Simulation summary

CeCuGe [P6_3/mmc, No. 194], under biaxial strain of +0.8% in the (0001) plane | PET-OMat-S (machine-learned potential) | volume: 20.7 Å³ per atom; vs expt.: unstrained CeCuGe (P63/mmc): volume = 21.28 Å³/atom (diffraction)